compound, symmetry, system, lab value, functional, remark, calculated lowest direct band-gap energy E_dir [eV]
GaAlInB2N5, Cm, -2.4% biaxial strain in the (001) plane, -, DD-r2SCANH, -, 3.770
ScTlTe3, Cmc2_1, on the lattice of ScInTe3, -, SOGGA11, doubtful: the gap is so narrow that the bands may be crossed or inverted, 0.289
InGa5P4As2, P3m1, -, -, GW (G₀W₀@PBEsol), -, 1.119
CuGaSeTe, I212121, -, "CuGaSeTe (I-42d): band gap 1.5 eV (film, optical transmittance and reflectance)", r2SCAN+rVV10+SOC, -, 0.437
ordered AgBr0.2I0.8, I4/mmm, "+2% biaxial strain in the (110) plane, other dimensions held", -, r2SCAN+D4, -, 2.654
CsK3Au2P2, Pm, -, -, GGA-PBEsol, -, 0.808
ordered Sn0.125Ge0.125Si0.75, Pmm2, at 4 GPa, -, DFT-LDA, doubtful: the gap is so narrow that the bands may be crossed or inverted, 0.152
PbFe2S4, I4/m, -, -, GW (G₀W₀@r2SCAN), -, 1.802